{"formula": "ordered Hf0.5Ti0.5O2", "sg": "#7", "case": "[001] axis strained uniaxially by +0.75%", "measured": "Hf0.5Ti0.5O2 (orthorhombic, Pbcn): optical gap = 3.42 eV (film, annealed, indirect allowed transition, XPS Hf:Ti 0.38:0.62, optical absorption)", "xc": "LAK", "calculated energy band gap [eV]": 3.77}
{"formula": "Ni2H", "sg": "#166", "case": "spin-restricted", "xc": "DFT (LDA)", "calculated energy band gap [eV]": 0.00}
{"formula": "ordered In0.5Ga0.5Se", "sg": "#31", "xc": "DFT-PBEsol", "calculated energy band gap [eV]": 0.61}
{"formula": "2H-carborundum", "case": "(0001) plane strained biaxially by +1%", "measured": "unstrained SiC (2H, P63mc): band gap = 3.3 eV", "xc": "PBE0@PBE", "calculated energy band gap [eV]": 3.98}
{"formula": "In3GaP4", "sg": "P-43m", "case": "+2.4% biaxial strain in the (111) plane", "measured": "In0.75Ga0.25P (P63mc): band gap = 1.6 eV (nanostructure, 10 K, photoluminescence assigned to band-to-band emission)", "xc": "DFT-PBE", "calculated energy band gap [eV]": 0.30}
{"formula": "MgZrRuSn", "sg": "#216", "xc": "DFT (LDA)", "calculated energy band gap [eV]": 0.00}
{"formula": "EuH2", "sg": "Pnma", "case": "+1.5% biaxial strain in the (001) plane, other dimensions held", "measured": "unstrained EuH2 (Pnma): band gap = 1.85 eV (optical absorption)", "xc": "DFT-PBEsol", "calculated energy band gap [eV]": 0.17}
{"formula": "ordered Mg0.75Zn0.25O", "sg": "#156", "xc": "DFT-PBEsol", "calculated energy band gap [eV]": 2.15}
{"formula": "ScGeBi3Te7", "sg": "#156", "xc": "rev-vdW-DF2", "calculated energy band gap [eV]": 0.68}
{"formula": "TaVSe5", "sg": "#6", "case": "under an applied pressure of 1.5 GPa", "xc": "PBE+D3(BJ)", "calculated energy band gap [eV]": 0.00}
{"formula": "Pt7Si4", "sg": "Imm2", "case": "+1% biaxial strain in the (100) plane", "xc": "DFT-PBEsol", "calculated energy band gap [eV]": 0.00}
{"formula": "GeSi5C6", "sg": "#157", "case": "(10-10) plane strained biaxially by -0.5%", "xc": "GW (G0W0 from PBE)", "calculated energy band gap [eV]": 3.16}
{"formula": "Na2CoGeO4", "sg": "#31", "case": "(100) plane strained biaxially by -1%", "xc": "DFT-PBEsol", "calculated energy band gap [eV]": 0.26}
{"formula": "ordered SnS0.5Se1.5", "sg": "#156", "case": "under an applied pressure of 4.5 GPa", "xc": "hybrid DFT (HSE06)", "remark": "doubtful: the k-points may have missed a band edge, or a crossing of bands", "calculated energy band gap [eV]": 0.83}
{"formula": "ordered W0.5Mo0.5S2", "sg": "#187", "case": "(0001) plane strained biaxially by +1.5%", "measured": "unstrained W0.5Mo0.5S2 (alloy, P63/mmc): band gap = 1.4 eV (photoluminescence at ambient conditions)", "xc": "hybrid DFT (HSE06)", "calculated energy band gap [eV]": 1.11}
{"formula": "Ga2InBP4", "sg": "Pm", "xc": "DFT-PBEsol", "calculated energy band gap [eV]": 0.30}